First-principles data

We ran r2SCAN meta-GGA on MnPt2Co3 [No. 12] (+1.5% strain along the [010] axis, no transverse cell relaxation) and found that its net magnetic moment μ is 1.8 μB/atom.

When ordered In0.5Ga0.5P [No. 25] is calculated with HSE06 hybrid DFT (remark: doubtful: it includes the strain energy of another functional's geometry), the E_form is 0.2 eV per atom.

We ran DFT (PBEsol) on Pb2Te2Se [No. 63] and found that its density is 8.034 g cm⁻³, its mean distance to the closest neighbouring atom is 3.012 Å, its lattice parameter a is 4.410 Å, its lattice constant b is 22.85 Å, its unit-cell edge length c is 6.141 Å and its mean bond length between the Pb site and its 6 nearest neighbours is 3.122 Å.

We ran PET-OMAD-S (machine-learned potential) on AgZnAlSe3 [No. 8] (ordering with Cm symmetry, 57% of pairs unlike) and found that its bulk modulus is 59 GPa.

We ran HSE06 hybrid DFT on Ge3Si4C3 [No. 8] (at p = 12 GPa) and found that its computed bandgap energy is 0.0 eV.

We ran PET-MAD-S 1.6 (machine-learned potential) on Zr2Pt3 [I4/mmm] and found that its VRH shear modulus G is 50.26 GPa, its Young's modulus (Voigt–Reuss–Hill average) is 135.3 GPa, its isotropic Poisson ratio (VRH) is 0.346, its polycrystalline longitudinal elastic wave velocity vl is 3.898 km/s, its polycrystalline transverse sound velocity is 1.891 km/s and its Debye temperature from elastic constants is 240.8 K.

When Ti2V2C3 [R3m] is calculated with PET-OMAD-S (machine-learned potential), the E_form is -0.7 eV per atom.

When MgIrRhAl [No. 216] is calculated with SCAN, the density of electronic states g(E) within roughly 0.2 eV on either side of the Fermi level is 0.237 states/eV per atom and the mean Fermi velocity ⟨vF⟩ is 10.47 10⁵ m/s.

When Hf4NbWN6 [Amm2] is calculated with DFT (PBEsol), the lowest zone-center optical phonon frequency (negative if imaginary) is 125.4 cm-1.

We ran DFT (PBEsol) on Cr6InSi [Pm-3] (+2% biaxial strain in the (001) plane) and found that its cell volume per atom is 13 A^3/atom.

When InNi4 [No. 71] (at the lattice parameters of PtNi4) is calculated with r2SCAN meta-GGA, the net magnetic moment μ is 0.4 μB/atom.

When carbon dioxide [No. 136] is calculated with PET-OMAD-S+D3(BJ) (machine-learned potential), the cell volume per atom is 15 A^3/atom. As measured, CO2 (Pa-3) has a volume of 14.82 Å³/atom (150 K, diffraction).

When Hf3Zr6Ti3Fe2Se4 [No. 157] is calculated with HSE06 hybrid DFT, the cell volume per atom is 18 A^3/atom.

We ran PET-MAD-S 1.6 (machine-learned potential) on Li8Ba2Bi3Sb [No. 6] and found that its cell volume per atom is 26 A^3/atom.

When PbMn2Cl6 [No. 162] (+1% strain applied along the [0001] axis) is calculated with DFT-LDA, the largest atomic spin magnetic moment is 4.255 Bohr magnetons, the MCA energy (positive for easy-axis anisotropy) is -0.050 meV per atom, the uniaxial magnetocrystalline anisotropy constant Ku (positive for easy axis) is -0.326 MJ/m³ and the element-resolved orbital moment for the most magnetic element is 0.009 Bohr magnetons.

We ran LDA (VWN) on Cr2AgS4 [No. 227] (magnetic configuration: parallel) and found that its net magnetic moment μ is 0.7 μB/atom.

When C6H4ClN3 [No. 2] (at p = 1 GPa) is calculated with rVV10, the electron effective mass is 3.36 m_e.

When PdAg4Zn4 [I4/mmm] is calculated with DFT (PBEsol), the cell volume per atom is 15 A^3/atom.

We ran BEEF-vdW on SnCd4Se4Te [No. 160] (+0.8% (0001) biaxial strain) and found that its density of electronic states g(E) within roughly 0.2 eV on either side of the Fermi level is 0.138 states/eV per atom.

When Li3CrO3H3 [R3] is calculated with HSE06 hybrid DFT, the E_form is -1.0 eV per atom.

We ran SevenNet-l3i5 (machine-learned potential) on FeMn2S4 [No. 12] (remark: without LO-TO splitting) and found that its top zone-centre optical mode is 450 cm-1.

We ran HSE06 hybrid DFT on Ag2CdSiS2Se2 [No. 5] (-0.8% (001) biaxial strain) and found that its lattice parameter a is 13.01 Å, its lattice constant b is 5.637 Å, its unit-cell edge length c is 5.740 Å, its density is 5.024 g cm⁻³, its mean distance to the closest neighbouring atom is 2.328 Å and its shortest Cd–X distance (X in the first shell) is 2.590 Å.

We ran DFT (PBEsol) on ZnBi2PbO6 [R3] and found that its density is 9.259 g cm⁻³, its mean distance to the closest neighbouring atom is 2.141 Å, its lattice parameter a is 5.810 Å, its unit-cell edge length c is 28.95 Å and its mean bond length between the Zn site and its 6 nearest neighbours is 2.137 Å.

When zinc-blende ZnPo is calculated with HSE06 hybrid DFT, the cell volume per atom is 32 A^3/atom. In the lab, ZnPo (F-43m) shows a volume of 31.39 Å³/atom (diffraction).